Simulation summary

## Bi12GeO20 in I23
vdW-DF2 results
formation enthalpy: -1.44 eV/atom

## hexagonal Br3La in P63/m, no. 176
r2SCAN+D3 results
calculated E_g: 3.60 eV
experimental value: optical gap = 5.4 eV (10 K, synchrotron luminescence excitation spectra)

## SrFe12O19 in P63/mmc
DFT-HSE06 results
calculated E_g: 2.70 eV
experimental value: smallest direct gap = 1.7 eV

## delta-Er2S3 in P21/m
BEEF-vdW results
atomic volume: 23.6 Å3/atom
experimental value: volume = 22.95 Å³/atom (diffraction)

## Al4CaO7 in C2/c, no. 15
AM05 results
cell parameter a: 12.927 Å
b lattice parameter: 8.921 Å
lattice parameter c: 5.449 Å
interaxial angle β: 106.97 degrees
experimental value: a = 12.894, b = 8.89, c = 5.449 Å (powder, X-ray diffraction, on the paper's own axes)

## C15 HfV2
r2SCAN+rVV10 results
effective isotropic shear modulus μ: 31.5 GPa
effective isotropic Young modulus Y: 87.0 GPa
Poisson's ratio (polycrystalline average): 0.381
experimental value: Poisson's ratio = 0.37 (300 K, ultrasonic)

## C15 GdRh2
DFT (LDA) results
local spin moment on Gd: 6.95 Bohr magnetons

## C-type O3Y2
rVV10 results
effective isotropic shear modulus μ: 63.5 GPa
effective isotropic Young modulus Y: 165 GPa
Poisson's ratio (polycrystalline average): 0.304
stiffness matrix element C11: 209 GPa
stiffness matrix element C12: 106 GPa
stiffness matrix element C13: 106 GPa
experimental value: shear modulus = 65.5 GPa (cubic, polycrystal, 298 K, resonance), Young's modulus = 175 GPa (298 K), Poisson's ratio = 0.29 (cubic, polycrystal), C11 = 233 GPa (cubic, single crystal, 298 K), C12 = 112.4 GPa (single crystal, 295 K, Brillouin spectroscopy)

## Cs2HgCl4 in Pnma
rVV10 results
calculated E_g: 2.55 eV

## OSTh in P4/nmm, no. 129
B3LYP results
calculated E_g: 2.66 eV
experimental value: band gap = 2.22 eV (single crystal, single-crystal optical absorption)

## FeTi in Pm-3m, no. 221
rVV10 results
stiffness matrix element C33: 385 GPa
stiffness matrix element C44: 79.6 GPa
stiffness matrix element C66: 79.6 GPa
experimental value: C44 = 74.9 GPa (B2 (CsCl type), ultrasonic resonance and velocity)

## luberoite (Pt5Se4)
revPBE+D3 results
atomic volume: 18.2 Å3/atom
experimental value: volume = 18.35 Å³/atom (diffraction)

## Mn3O4 in I41/amd
r2SCAN+U results
atomic volume: 11.3 Å3/atom
experimental value: volume = 11.16 Å³/atom (diffraction)

## BTi in Pnma, no. 62
r2SCANh results
atomic volume: 10.5 Å3/atom
experimental value: volume = 10.67 Å³/atom (diffraction)

## Cr2HgS4 in Fd-3m, no. 227
DFT-PBEsol results
remark: without LO-TO splitting
highest-frequency Γ mode without LO–TO splitting: 377 cm^-1

## MgO5Te2 in Pbcn, no. 60
DFT-r2SCAN results
atomic volume: 14.6 Å3/atom
experimental value: volume = 14.44 Å³/atom (295 K, diffraction)

## Cu2O2Sr in I41/amd, no. 141
DFT-HSE06 results
formation enthalpy: -1.44 eV/atom

## perovskite CaO3Sn
MS2 results
calculated lowest direct bandgap: 2.90 eV

## alpha-CsCl in Pm-3m
vdW-DF3-opt2 results
effective isotropic shear modulus μ: 12.4 GPa
effective isotropic Young modulus Y: 30.9 GPa
Poisson's ratio (polycrystalline average): 0.248
stiffness matrix element C11: 39.4 GPa
stiffness matrix element C12: 10.9 GPa
stiffness matrix element C13: 10.9 GPa
experimental value: shear modulus = 9.91 GPa (CsCl structure, polycrystal, 298 K, Voigt-Reuss-Hill average of single-crystal constants, from single-crystal elastic constants), Young's modulus = 25 GPa (cubic, polycrystal, 293 K), Poisson's ratio = 0.27 (cubic, 293 K, polycrystal average from single-crystal data), C11 = 36.4 GPa (single crystal, 293 K, ultrasonic), C12 = 8.93 GPa (single crystal, 286 K)

## Hg3Se4Tl2 in C2/c, no. 15
DFT (LDA) results
formation enthalpy: -0.22 eV/atom

## berthierite (FeS4Sb2) in Pnma, no. 62
r2SCAN+rVV10 results
P-wave velocity: 3.98 km/s
transverse sound velocity v_t: 2.31 km/s
Debye temp.: 270 K
experimental value: Debye temperature = 247 K (orthorhombic berthierite, ceramic, calorimetric, heat capacity below 6 K)

## NaCl-type LaS
SCAN results
stiffness matrix element C33: 202 GPa
stiffness matrix element C44: 24.9 GPa
stiffness matrix element C66: 24.9 GPa

## PbCl2-type ThS2 in Pnma
HSE06+D3 results
calculated E_g: 1.56 eV

## alpha-BeCl2
LAK results
formation enthalpy: -1.67 eV/atom
experimental value: formation enthalpy = -117.1 kcal/mol (α', direct combustion of elements)